Simulation summary

BaMgBiH [P4/nmm]
functional: PET-OMat-S (machine-learned potential)
cell volume per atom: 27.0 A^3/atom

zincblende SiSn
functional: DFT (PBEsol)
cell volume per atom: 26.9 A^3/atom

BC₂MoW [Imm2], periodic 1/1 multilayer
functional: optPBE-vdW
cell volume per atom: 9.5 A^3/atom

AlSn₂Y₂ [Immm]
functional: DFT (PBEsol)
cell volume per atom: 24.7 A^3/atom

CaCdO₂ [P4/nmm], periodic 4/4 multilayer
functional: DFT (PBEsol)
cell volume per atom: 13.2 A^3/atom

LaZrScSi [Amm2], 1 + 1 superlattice
functional: r2SCAN meta-GGA
cell volume per atom: 25.0 A^3/atom

Al₃Hf₂Os [P6₃/mmc]
functional: DFT (PBEsol)
cell volume per atom: 16.5 A^3/atom

CoMnZn₂ [P4/mmm]
functional: r2SCAN meta-GGA
cell volume per atom: 12.8 A^3/atom

LuNb₂O₈Y [P1̄], periodic 2/2 multilayer
functional: HSE06 hybrid DFT
cell volume per atom: 12.1 A^3/atom

Al₃Pt₂ [P3̄m1]
functional: HSE06 hybrid DFT
cell volume per atom: 15.9 A^3/atom

CGePb [I4₁md]
functional: MACE-MPA-0 (machine-learned potential)
remark: doubtful: it relaxed to a cell whose proportions differ from the given one's by over 8%
cell volume per atom: 19.7 A^3/atom

β-MoO₄Zn
functional: r2SCAN meta-GGA
cell volume per atom: 10.9 A^3/atom
measured: MoO4Zn (P-1): volume = 14.27 Å³/atom (diffraction)

AgCo₂Cu₂Ni [Cm], periodic 2/2 multilayer
functional: EAM (force field)
cell volume per atom: 12.6 A^3/atom

Pd₂V [Immm]
functional: vdW-DF3-opt2
cell volume per atom: 14.1 A^3/atom
measured: volume = 14.18 Å³/atom (diffraction)

GeNiRuSiSr [Imm2], periodic 1/1 multilayer
functional: DFT (PBEsol)
cell volume per atom: 17.4 A^3/atom

HfZrGe4 [C2/m], 2 + 2 superlattice
functional: DFT (PBEsol)
cell volume per atom: 17.6 A^3/atom

4H-CGe [P6₃mc]
functional: DFT (PBEsol)
cell volume per atom: 11.9 A^3/atom

C₂CrMoTaV [Pm], periodic 1/1 multilayer
functional: r2SCAN meta-GGA
cell volume per atom: 11.7 A^3/atom

Be8CoIrAl2 [P-4m2], 2 + 2 superlattice
functional: PET-OMat-S (machine-learned potential)
cell volume per atom: 9.2 A^3/atom

HgIn₄SSeTe [P2/m], periodic 3/3 multilayer
functional: r2SCAN meta-GGA
cell volume per atom: 26.4 A^3/atom

AsHgP [Pmma], periodic 1/1 multilayer
functional: DFT (PBEsol)
remark: doubtful
cell volume per atom: 22.1 A^3/atom

Ag₂CdGaInZn [Pm], periodic 2/2 multilayer
functional: DFT (PBEsol)
remark: doubtful: the cells may differ in a second way, such as a distortion that only some of them made, so their differences needn't come from the stated change
cell volume per atom: 18.3 A^3/atom

CdKO₂Rb [I4mm]
functional: HSE06 hybrid DFT
cell volume per atom: 23.6 A^3/atom

B2 MoW [Pm3̄m], periodic 1/1 multilayer
functional: HSE06 hybrid DFT
cell volume per atom: 15.6 A^3/atom

HfSiW [Pnma]
functional: DFT (PBEsol)
cell volume per atom: 16.3 A^3/atom

chalcopyrite As₂CdSi [I4̄2d]
functional: SevenNet-l3i5+D3(BJ) (machine-learned potential)
cell volume per atom: 23.8 A^3/atom

Mg₂O₆TiZr [R3], periodic 1/1 multilayer
functional: HSE06 hybrid DFT
cell volume per atom: 10.8 A^3/atom

CoCuF4 [Cmmm], 1 + 1 superlattice
functional: DFT (PBEsol)
cell volume per atom: 11.3 A^3/atom

HfSeTe [P3̄m1]
functional: rev-vdW-DF2
cell volume per atom: 27.5 A^3/atom

Pb2CdSnS4 [P2/m]
functional: r2SCAN meta-GGA
cell volume per atom: 24.4 A^3/atom

AsMo [I4₁md]
functional: r2SCAN meta-GGA
cell volume per atom: 16.2 A^3/atom

AlCu₂GaS₄ [I4̄], periodic 1/1 multilayer
functional: PBEsol+D3(BJ)
cell volume per atom: 17.9 A^3/atom